Task: estimate the r2SCAN result for tetragonal palladium monoselenide (P4_2/m).
Answer: mean density of states in a window of roughly ±0.4 eV centred on E_F 0.159 states/eV per atom

Task: estimate the optB88-vdW result for monoclinic Ta2N2PBr (Pc).
Answer: mean density of states in a window of roughly ±0.4 eV centred on E_F 0.363 states/eV per atom

Q: What does PBE give for orthorhombic MoSnSe4 (molybdenum tin selenide) (Imma)?
A: The mean density of states in a window of roughly ±0.4 eV centred on E_F is 0.521 states/eV per atom.

Q: What does vdW-DF give for trigonal V3ReS6Se2 (P3m1)?
A: The mean density of states in a window of roughly ±0.4 eV centred on E_F is 0.563 states/eV per atom, the near-E_F spin polarization is -17.24 % and the maximum site-projected spin moment is 0.805 μ_B.

Q: What does LDA (VWN) give for B2 MnZn?
A: The mean density of states in a window of roughly ±0.4 eV centred on E_F is 0.707 states/eV per atom and the maximum site-projected spin moment is 3.217 μ_B.
As measured, Mn0.50Zn0.50 (alloy, β1, CsCl type, Pm-3m) has an ordered moment of 3.4 μB (for Mn, canted, total Mn moment, neutron diffraction).

Task: estimate the SCAN result for HfTi2VO8 (Cmmm) (+1.6% biaxial strain in the (010) plane) (remark: doubtful: the average over energy may be far from the value at the Fermi level itself, and can even change the other way).
Answer: mean density of states in a window of roughly ±0.4 eV centred on E_F 0.227 states/eV per atom and near-E_F spin polarization 99.61 %

Q: What does PBE give for MoSn3S8 (R-3m)?
A: The mean density of states in a window of roughly ±0.4 eV centred on E_F is 0.358 states/eV per atom, the near-E_F spin polarization is 42.81 % and the maximum site-projected spin moment is 1.266 μ_B.

Task: estimate the r2SCAN result for trigonal TaSnS4 (tantalum tin sulfide) (P-3m1) (remark: doubtful).
Answer: mean density of states in a window of roughly ±0.4 eV centred on E_F 0.354 states/eV per atom

Q: What does rev-vdW-DF2 give for trigonal NbSTe (P3m1) (P3m1 atomic arrangement with 20% mixed pairs) (remark: doubtful)?
A: The mean density of states in a window of roughly ±0.4 eV centred on E_F is 0.745 states/eV per atom.

Q: What does r2SCAN give for trigonal HfTi4S5Se5 (P3m1)?
A: The mean density of states in a window of roughly ±0.4 eV centred on E_F is 0.208 states/eV per atom.

Task: estimate the LDA result for trigonal Nb3MoS2Se6 (P3m1) (remark: doubtful).
Answer: mean density of states in a window of roughly ±0.4 eV centred on E_F 0.553 states/eV per atom

Task: estimate the SCAN result for NbV3O8 (Cmmm) (+6.75% shear strain between [001] and [100]).
Answer: mean density of states in a window of roughly ±0.4 eV centred on E_F 0.300 states/eV per atom, near-E_F spin polarization 99.88 %, maximum site-projected spin moment 1.370 μ_B, ΔE vs. the undeformed cell 12.30 meV atom⁻¹ and shearing stress 6.737 GPa

Task: estimate the WC result for MoFeCo2P2 (P-62m) (+3% uniaxial strain along [0001]).
Answer: mean density of states in a window of roughly ±0.4 eV centred on E_F 0.775 states/eV per atom, near-E_F spin polarization -16.22 % and maximum site-projected spin moment 1.837 μ_B

Task: estimate the optB88-vdW result for orthorhombic Ba2Fe4S3Se3 (Amm2) (remark: doubtful).
Answer: mean density of states in a window of roughly ±0.4 eV centred on E_F 0.662 states/eV per atom

Q: What does PBEsol+SOC give for SnSe2 (Fd-3m) (on the lattice of SnS2)?
A: The mean density of states in a window of roughly ±0.4 eV centred on E_F is 0.228 states/eV per atom.

Q: What does PBE give for monoclinic CoNiO2 (cobalt nickel oxide) (P2/m) ((010) biaxial strain, ε = -1%) (remark: doubtful: the run may have ended in a false, metastable or unconverged electronic or spin state)?
A: The mean density of states in a window of roughly ±0.4 eV centred on E_F is 0.849 states/eV per atom, the maximum site-projected spin moment is 2.402 μ_B and the ΔE vs. the undeformed cell is 1.806 meV atom⁻¹.

Q: What does LDA give for tetragonal W2MoO9 (tungsten molybdenum oxide) (P4/mmm)?
A: The mean density of states in a window of roughly ±0.4 eV centred on E_F is 0.234 states/eV per atom.

Task: estimate the PW91 result for rhombohedral V-Al compound VAl5 (R-3c) (remark: doubtful: the average over energy may be far from the value at the Fermi level itself, and can even change the other way).
Answer: mean density of states in a window of roughly ±0.4 eV centred on E_F 0.388 states/eV per atom

Q: What does PBE give for Zr2S3Te (Pmn21) (-2% biaxial strain in the (010) plane) (remark: doubtful)?
A: The mean density of states in a window of roughly ±0.4 eV centred on E_F is 0.390 states/eV per atom.

Task: estimate the r2SCAN result for hexagonal trivanadium tetrasulfide (P6_3/m).
Answer: mean density of states in a window of roughly ±0.4 eV centred on E_F 0.501 states/eV per atom

Task: estimate the PBE result for ZrTi5N6 (C2/m) (+2% biaxial strain in the (001) plane).
Answer: mean density of states in a window of roughly ±0.4 eV centred on E_F 0.447 states/eV per atom, ΔE vs. the undeformed cell 11.84 meV atom⁻¹ and ⟨σ_∥⟩ (tension positive) 9.414 GPa

Task: estimate the rSCAN result for hexagonal Nb2VN3 (niobium vanadium nitride) (P-6m2) ((0001) biaxial strain, ε = +3.6%).
Answer: mean density of states in a window of roughly ±0.4 eV centred on E_F 0.221 states/eV per atom

Task: estimate the r2SCAN+rVV10 result for trigonal Hf3Mo3C4Si2 (P-3m1) (with the lattice vectors of Ti3Mo3C4Si2).
Answer: mean density of states in a window of roughly ±0.4 eV centred on E_F 0.394 states/eV per atom

Q: What does LDA give for monoclinic NbW2MoSi8 (niobium tungsten molybdenum silicide) (P2/m)?
A: The mean density of states in a window of roughly ±0.4 eV centred on E_F is 0.237 states/eV per atom.

Task: estimate the rev-vdW-DF2 result for tetragonal CaLaC12 (calcium lanthanum carbide) (P4/mmm) (with the lattice vectors of SrLaC12).
Answer: mean density of states in a window of roughly ±0.4 eV centred on E_F 0.658 states/eV per atom

Q: What does PBEsol give for trigonal HfZrTiN3 (hafnium zirconium titanium nitride) (P3m1) ((0001) biaxial strain, ε = -1.6%)?
A: The mean density of states in a window of roughly ±0.4 eV centred on E_F is 0.333 states/eV per atom, the ΔE vs. the undeformed cell is 8.958 meV atom⁻¹ and the ⟨σ_∥⟩ (tension positive) is -8.249 GPa.

Task: estimate the optB88-vdW result for orthorhombic Ru2WVO8 (ruthenium tungsten vanadium oxide) (Cmmm) (with the lattice vectors of Hf2WVO8).
Answer: mean density of states in a window of roughly ±0.4 eV centred on E_F 0.934 states/eV per atom and maximum site-projected spin moment 0.000 μ_B

Task: estimate the WC result for hexagonal Hf-Mn-Sn compound HfMn6Sn6 (P6/mmm) (+1.5% (0001) biaxial strain, out-of-plane dimension fixed).
Answer: mean density of states in a window of roughly ±0.4 eV centred on E_F 0.610 states/eV per atom, near-E_F spin polarization -2.97 % and maximum site-projected spin moment 2.415 μ_B
As measured, unstrained HfMn6Sn6 (P6/mmm) has an ordered moment of 2.18 μB (powder, for Mn, 2 K, neutron diffraction).

Task: estimate the PBE result for hexagonal Zr4Al3C6 (zirconium aluminum carbide) (P6_3/mmc).
Answer: mean density of states in a window of roughly ±0.4 eV centred on E_F 0.096 states/eV per atom

Q: What does PBEsol give for orthorhombic MgNi2P (magnesium nickel phosphide) (Pnma) (-1% axial strain in the [001] direction)?
A: The mean density of states in a window of roughly ±0.4 eV centred on E_F is 0.388 states/eV per atom, the ΔE vs. the undeformed cell is 0.500 meV atom⁻¹ and the uniaxial stress (tension positive) is -1.368 GPa.

Q: What does SCAN give for monoclinic Hf5N5O2 (C2/m) (-0.5% axial strain in the [010] direction)?
A: The mean density of states in a window of roughly ±0.4 eV centred on E_F is 0.099 states/eV per atom.

Task: estimate the r2SCAN result for trigonal NbW2TaSe8 (niobium tungsten tantalum selenide) (P3m1).
Answer: mean density of states in a window of roughly ±0.4 eV centred on E_F 0.350 states/eV per atom